Task: estimate the GFN1-xTB (tight binding) result for ordered Si0.5Ge0.5 [Pmma, #51] (+3.6% shear strain between [010] and [100]) (remark: without LO-TO splitting).
Answer: ω_max(Γ) 434 cm-1
As measured, Si0.5Ge0.5 (diamond-type random alloy, Fd-3m) has a highest zone-centre phonon of 490 cm⁻¹ (film, 300 K, Raman scattering).

Q: What does PBEsol give for VF2 [P42/mnm, #136] (-0.5% biaxial strain in the (001) plane) (remark: without LO-TO splitting)?
A: The ω_max(Γ) is 478 cm-1.